DFT results

formula & symmetry & case & functional & remark & result & experiment \\
\hline
HfTi$_{2}$CN$_{2}$ & I4/mmm & - & r²SCAN+D3(BJ) & - & density of states N(E) averaged over approximately E$_{F}$ ± 0.2 eV 0.359 states/eV per atom & - \\
Sn$_{4}$Na$_{9}$ & Cmcm & +3% biaxial strain in the (001) plane & PBEsol & - & density of states N(E) averaged over approximately E$_{F}$ ± 0.4 eV 0.298 states/eV per atom; strain energy 8.048 meV per atom; avg. in-plane stress (+ = tension) 1.452 GPa & - \\
BiSbSTe$_{2}$ & - & free-standing 2D crystal & MACE-MPA-0+D3(BJ) (machine-learned potential) & without LO-TO splitting & maximum zone-center phonon frequency (no LO-TO splitting) 262 1/cm & - \\
TiKS$_{2}$ & R$\bar{3}$m & -3% biaxial strain in the (11-20) plane & MACE-MPA-0 (machine-learned potential) & - & volume per atom 20.2 Å^3/atom & - \\
La2ZnMoO6 & R-3 & - & PBE & - & net magnetization 0.20 μB per atom & - \\
AlSbO$_{4}$ & P3$_{1}$21 & +3% biaxial strain in the (0001) plane, other dimensions held & PET-OMAD-S (machine-learned potential) & - & strain energy 3.627 meV per atom; avg. in-plane stress (+ = tension) 1.212 GPa & - \\
tetradymite-type Sb$_{2}$SeTe$_{2}$ & R$\bar{3}$m & -2% biaxial strain in the (0001) plane & r²SCAN+rVV10 & - & calculated band gap 0.00 eV & unstrained Sb2SeTe2 (R-3m): band gap 0.34 eV (296 K, optical transmission) \\
NbP & P6$_{3}$/mmc & started as wurtzite & PBEsol & - & energy difference ΔE with respect to the Pnma phase 384.2 meV per atom & - \\
Pb4SSe3 & I4/mmm & +2.25% uniaxial strain along [001] & PET-OMAD-S (machine-learned potential) & - & volume per atom 28.3 Å^3/atom & - \\
NbFeSn$_{2}$O$_{6}$ & P4/mmm & - & r²SCAN & - & net magnetization 0.48 μB per atom & - \\
Na2NiO2 & Immm & +3% uniaxial strain along [100] & LDA & without LO-TO splitting & maximum zone-center phonon frequency (no LO-TO splitting) 610 1/cm & - \\
Ca$_{3}$GeS & Imma & -4.5% uniaxial strain along [010], other dimensions held & HSE06@PBE & - & calculated band gap 1.01 eV & - \\
PbLa$_{3}$N & Pm$\bar{3}$m & at 1 GPa & LDA & - & lowest zone-center optical phonon frequency (negative if imaginary) 76.67 1/cm & - \\
SrGeMoO$_{6}$ & P312 & - & r²SCAN & - & calculated lowest direct band-gap energy E$_{dir}$ 2.318 eV & - \\
KNbO3 & P4mm & -2.25% uniaxial strain along [110], other dimensions held & PBEsol & - & low-frequency dielectric constant 555.8 & unstrained KNbO3 (Amm2): static permittivity 700 (293 K, approximate value) \\
ScLiF$_{4}$ & R$\bar{3}$m & +1.5% shear strain between [0001] and [1-100] & PBE & - & nearest-neighbor distance averaged over all atoms 2.115 Å; shortest center-to-vertex distance in the F coordination polyhedron 1.992 Å; distance from fluorine to the furthest atom in its first coordination sphere 2.608 Å & - \\
LuTaO4 & P2/c & - & SevenNet-0 (machine-learned potential) & - & volume per atom 12.6 Å^3/atom & volume 11.92 Å³/atom (diffraction) \\
Al$_{2}$GaYN$_{4}$ & Pm & - & MACE-MPA-0 (machine-learned potential) & - & Voigt–Reuss–Hill shear modulus 55.70 GPa; Hill-averaged Young's modulus 148.7 GPa; ν$_{VRH}$ 0.335; polycrystalline longitudinal sound velocity 7.146 km/s; polycrystalline shear wave velocity 3.560 km/s; Debye temperature Θ$_{D}$ from the average sound velocity 509.9 K & - \\
GeSiO$_{4}$ & P6$_{3}$ & at 3 GPa & GW (G₀W₀@PBE) & - & calculated band gap 7.49 eV & - \\
CuAgO$_{4}$ & Amm2 & at 2.5 GPa & PBEsol & - & density of states N(E) averaged over approximately E$_{F}$ ± 0.2 eV 0.709 states/eV per atom & - \\
InP$_{3}$O$_{9}$ & Cc & -0.8% biaxial strain in the (001) plane & SevenNet-0 (machine-learned potential) & - & strain energy 0.598 meV per atom; avg. in-plane stress (+ = tension) -0.864 GPa & - \\
As$_2$EuIr$_2$ & P3$_2$21, trigonal & - & PBE+U & - & a 7.023 Å; unit cell dimension c 7.379 Å & - \\
MoSnNa$_{2}$O$_{6}$ & R$\bar{3}$ & - & PBEsol & - & elastic stiffness constant C$_{13}$ 88.21 GPa; elastic stiffness constant C$_{33}$ 221.6 GPa; elastic stiffness constant C$_{44}$ 24.00 GPa & - \\
WAs & I4$_{1}$md & - & PET-MAD-S 1.6 (machine-learned potential) & without LO-TO splitting & maximum zone-center phonon frequency (no LO-TO splitting) 279 1/cm & - \\